Simulation summary

With PET-OMat-S (machine-learned potential), we obtain for the L10 NiFe (110) surface (3.5 Å film) a surface energy σ of 2.4 J/m².

With HSE06, we obtain for neutral As_P (site 3 of 3) in a sheet of AsP (36-atom cell) an E_vac − E_VBM of 4.9 eV.

Calculations on rhombohedral CuZn intermetallic (space group R-3m, rhombohedral) with PBEsol yield a N(E) within ~0.4 eV of E_F of 0.247 states/eV per atom, an unscreened plasma energy averaged over polarisation directions of 9.728 eV, an in-plane Drude plasma frequency of 9.735 eV, a bare c-axis plasma frequency ω_p,c of 9.714 eV, a mean ρ_0 × λ over crystal directions of 7.083 10⁻¹⁶ Ω m² and a bulk resistivity × MFP, basal plane of 7.082 10⁻¹⁶ Ω m².

With PBE, we obtain for neutral V_Ge in cubic Ge3As4 (space group P-43m, cubic) (28-atom cell) a mean outward relaxation of the nearest neighbours around the defect of -0.722 Å and a largest displacement of a host atom of 0.940 Å.

Calculations on monoclinic Sn3V2O8 (tin vanadium oxide) (space group C2, monoclinic) with rev-vdW-DF2 yield a lattice parameter a of 9.343 Å, a lattice parameter b of 6.428 Å, a c-axis lattice parameter of 7.444 Å, a mass per unit volume of 4.838 g/cc, a mean distance to the closest neighbouring atom of 1.840 Å and a β (conventional cell) of 115.9 °.

When MgTe (P63mc) is measured, the band gap is 3.49 eV (β, wurtzite, direct). With r2SCAN, we obtain for wurtzite MgTe a theoretical smallest valence-to-conduction band gap at the same k-point of 3.196 eV.

Calculations on the (11-20) face of hexagonal TaC (tantalum carbide) (space group P63mc, hexagonal) (8.6 Å film) with PBE yield a mean distance to the closest neighbouring atom of 2.046 Å, a film thickness t from the outermost nuclear positions of 7.010 Å and a minimum interatomic distance of 2.017 Å.

Calculations on the (10-10) face of hexagonal AuZnGa intermetallic (space group P-62m, hexagonal) (18.8 Å film) with PBEsol yield a work function of 4.7 eV.

With r2SCAN0, we obtain for a neutral In vacancy in LiInTe2 (space group P3m1) (36-atom cell) (remark: doubtful) a total magnetization of the cell of 1 μ_B and a maximum atom-resolved spin moment of 0.112 μ_B.

As measured, CuZr2 (I4/mmm) has a volume of 19.33 Å³/atom (diffraction). With MACE-MPA-0 (machine-learned potential), we obtain for tetragonal CuZr2 intermetallic (space group I4/mmm, tetragonal) a mean atomic volume of 20 Å³/atom.

With LDA, we obtain for In3AlP4 (space group Amm2) a CBM effective mass of 0.09 mₑ.

With HSE06@PBE, we obtain for a free-standing 2D crystal of monoclinic In6Se3Te2S (space group Cm, monoclinic) (2 layers) a theoretical bandgap energy of 1.6 eV.

Calculations on the L12 PtNi3 (111) surface (space group Pm-3m, cubic) (6.3 Å film) with PBEsol (remark: doubtful) yield a net magnetic moment μ of 0.7 μB/atom.

With PBE, we obtain for the rhombohedral AlTaCSi (11-20) surface (space group R3m, rhombohedral) (7.6 Å film) a surface energy σ of 1.8 J/m².

With PBEsol+U, we obtain for the (111) surface of Cu2O (space group Pn-3m) (9.8 Å film) (remark: doubtful: it includes the strain energy of another functional's geometry) a surface energy σ of 0.9 J/m².

Calculations on hexagonal YMn6Sn3SiGe2 (space group P-6m2, hexagonal) with MACE-MPA-0 (machine-learned potential) yield a mean atomic volume of 16 Å³/atom.